DFT results

LDA run on InSc3N4 (R3m) finished: calculated band gap = 1.91 eV
PBEsol run on KGaGeO4 (I-4), -2% strain applied along the [110] axis finished: volume = 16.3 Å³ per atom
r2SCAN run on ScInSe2O8 (P-3m1) finished: median energy of the optical transitions = 7.843 eV
PBEsol run on HfTa3C2 (C2/m) finished: volume = 14.1 Å³ per atom
WC run on Ni3Ag6Sn2Bi (P3m1), lattice parameters set to Ni3Cu6Sn2Bi values finished: density of states within about 0.4 eV of the Fermi level = 0.361 states/eV per atom
AM05 run on Mg4Zn4S7Se (P3m1) finished: electron effective mass = 0.20 electron masses
BLYP+D3 run on Mg2SnZnO4 (P2/m), at 8 GPa finished: hole mass (harmonic mean over directions) = 1.133 m_e
HSE06 run on KHgTlCl6 (P312) finished: formation energy = -1.02 eV per atom
PBEsol+DMFT run on MoW2S8 (P-3m1) finished: largest lasting moment of a d shell in the paramagnet = 0.583 μB, largest instantaneous moment of a d shell = 1.861 μB, mass enhancement of the quasiparticles = 1.279
evGW@r2SCAN run on MgZnO2 (I-42d), (001) in-plane biaxial strain of +1.5% finished: calculated smallest direct gap = 5.001 eV; vs experimental value: MgZnO2 (alloy, P63mc): band gap = 4.5 eV (film)
PBEsol run on Co4Ag3 (R-3m) finished: density of states within about 0.2 eV of the Fermi level = 0.627 states/eV per atom, spin polarisation near the Fermi level = -51.82 %, largest spin moment on one atom = 1.738 μB
LDA run on MoPt3Te8 (C2/m) (remark: doubtful: the average over energy may be far from the value at the Fermi level itself, and can even change the other way) finished: density of states within about 0.4 eV of the Fermi level = 0.513 states/eV per atom
vdW-DF-cx run on magnesium sulfide (P3m1) (remark: doubtful: it includes the strain energy of another functional's geometry) finished: formation energy = -1.54 eV per atom; vs experimental value: MgS (Fm-3m): formation enthalpy = -346 kJ/mol (298.15 K)
DD-RSH-CAM run on carbon dioxide (Pnma), 2 GPa finished: calculated band gap = 12.09 eV
PBEsol run on TiMo3 (Fm-3m), at 5 GPa finished: volume = 14.9 Å³ per atom
PBEsol run on Lu3ZrRu4 (C2/m) (remark: without LO-TO splitting) finished: highest zone-center phonon = 197 cm⁻¹